Calculated properties

compound & symmetry & system & functional & remark & result & observed \\
\hline
tetragonal Ti₈Co₅Ir₃ & I4/mmm, #139 & - & HSE12 & - & magnetic moment 0.47 μB per atom & - \\
orthorhombic CsBF₄ (010) & Pnma, #62 & 8.7 Å film & HSE & - & surface energy 0.14 J m-2 & - \\
BaScAuTe3 & Cmcm & (110) surface, 4.2 Å film & GGA-PBEsol & doubtful: the cells may differ in a second way, such as a distortion that only some of them made, so their differences needn't come from the stated change & surface energy 0.53 J m-2 & - \\
monoclinic Y₆CuSe₃S₂ & C2/m, #12 & N_S, 1 in 8 & HSE & - & electronic density of states near the Fermi level (within about 0.4 eV) 0.332 states/eV per atom & - \\
orthorhombic RhPt₂Zn & Cmmm, #65 & Zn_Pt×, 32-atom cell & r²SCAN & - & electronic density of states near the Fermi level (within about 0.4 eV) 0.695 states/eV per atom & - \\
monoclinic KHgS (001) & C2/m, #12 & 14.2 Å film & optB88-vdW & - & E_vac − E_VBM 3.33 eV & - \\
paraelectric SbSI & Pnma, #62 & - & DFT-LDA & - & calculated max. energy gap near E_F 1.499 eV; calculated highest occupied to lowest unoccupied eigenvalue gap 1.499 eV & optical gap 1.95 eV (paraelectric, 300 K, optical absorption edge) \\
monoclinic K₃BP₂ (110) & C2/c, #15 & 18.5 Å film & DFT-LDA & - & E_vac − E_VBM 3.05 eV & - \\
pyrite-type GeN2 & Pa-3 & Be substituting for Ge, 1 in 16 & r²SCAN & - & substitution energy 0.56 eV & - \\
tetragonal Ba₂CoSi₂O₇ & P4̄2₁m, #113 & Ni_Co, 1 in 4 & r²SCAN & doubtful: the run may have ended in a false, metastable or unconverged electronic or spin state & calculated max. energy gap near E_F 1.240 eV; calculated highest occupied to lowest unoccupied eigenvalue gap 0.000 eV & - \\
wurtzite CdS & - & Cu_Cd, 1 in 18 & GGA-PBEsol & doubtful & total magnetization of the cell 0.256 μ_B; maximum spin magnetic moment on a single atom 0.092 μ_B & - \\
trigonal Mn₂Rh₃Sb & P3̄m1, #164 & - & GGA-PBEsol & - & electronic density of states near the Fermi level (within about 0.4 eV) 0.600 states/eV per atom; spin polarization near the Fermi level -8.29 %; maximum spin magnetic moment on a single atom 3.810 μ_B & - \\
Mg2ScPd & Cmcm & Ti substituting for Sc, 1 in 6 & optB86b-vdW & - & electronic density of states near the Fermi level (within about 0.4 eV) 0.723 states/eV per atom & - \\
monoclinic TaW₂SnS₈ & Cm, #8 & 2D sheet, 1 layer & DFT-LDA & - & WF 6.10 eV & - \\
monoclinic HgZn₇SeTe₇ & Pm, #6 & - & r²SCAN & - & cell length a 7.483 Å; b lattice parameter 4.314 Å; cell parameter along the c axis 14.20 Å & - \\
monoclinic Ti₃MoC₄ & C2/m, #12 & - & GGA-PBEsol & - & bulk modulus B 294 GPa & - \\
open-framework Si (Si24) & - & Ir_Si (site 3 of 3), 1 in 60 & GGA-PBEsol & doubtful & total magnetization of the cell 0.263 μ_B; maximum spin magnetic moment on a single atom 0.030 μ_B & - \\
monoclinic Ga₃SiCN₃ & Pm, #6 & V_C×, 32-atom cell, from the pure elements & LAK & doubtful: it includes the strain energy of another functional's geometry & E_form 4.77 eV & - \\
tetragonal Sc₂NbSi₂ (100) & P4/mbm, #127 & 13.7 Å film & r²SCAN+SOC & - & WF 3.57 eV & - \\
hexagonal Mn₅Si & P6̄2m, #189 & Si_Mn× (next to 9 Mn and 3 Si), 36-atom cell & r²SCAN & doubtful & spin polarization near the Fermi level -4.93 %; maximum spin magnetic moment on a single atom 2.590 μ_B & - \\
orthorhombic MoPt₂Si₃ & Pmc2₁, #26 & - & r²SCAN & - & cell length a 3.495 Å; b lattice parameter 9.201 Å; cell parameter along the c axis 5.499 Å; crystallographic density D_x 10.71 g/cm³; mean nearest-neighbor separation 2.436 Å; avg. distance from Mo to its 10 NNs 2.670 Å & a = 3.484, b = 9.151, c = 5.482 Å (293 K, diffraction, on the paper's own axes) \\
monoclinic Hf₅SSe₉ & Cm, #8 & 2D sheet, 2 layers & HSE06+D3(BJ) & - & E_vac − E_VBM 6.17 eV & - \\
hexagonal CaLa₃Te₄ & P6₃/mmc, #194 & - & GGA-PBEsol & - & elastic stiffness coefficient c33 75.97 GPa; elastic stiffness coefficient c44 34.61 GPa; ν_VRH 0.333 & - \\
monoclinic VTeSe₄ & C2/m, #12 & 2D sheet, 3 layers & r²SCAN+D3(BJ) & - & magnetic moment 0.18 μB per atom & - \\
Rh3Ga & - & (111) film, about 13 Å thick, with In for the outermost Ga & r²SCAN & - & WF 4.74 eV & - \\
monoclinic SrGeF & C2/m, #12 & - & GGA-PBEsol & - & V/N 20.5 Å3/atom & - \\
cubic RhNiCuZn (110) & F4̄3m, #216 & 8.2 Å film & HSE & - & calculated band gap 0.00 eV & - \\
tetragonal Sr₂SbBr (110) & I4₁/amd, #141 & 9.2 Å film & HSE & - & calculated band gap 1.45 eV & - \\
tetragonal YTi₃Pd₁₂ & P4/mmm, #123 & Pd_Ti× (site 1 of 2), 32-atom cell, from the pure elements & r²SCAN & - & E_form 2.56 eV & - \\
tetragonal Ba₂Au (100) & I4/mcm, #140 & 11.8 Å film & HSE & - & electronic density of states near the Fermi level (within about 0.2 eV) 0.675 states/eV per atom & - \\
Mg2Si & P4/nmm & (100) surface, 8.3 Å film & r²SCAN & - & mean nearest-neighbor separation 2.623 Å; extent of the slab's atomic coordinates along the surface normal 6.502 Å; shortest interatomic distance 2.560 Å & - \\
orthorhombic CsCuS (100) & Cmcm, #63 & 7.9 Å film & GGA-PBEsol & - & E_vac − E_VBM 2.68 eV & - \\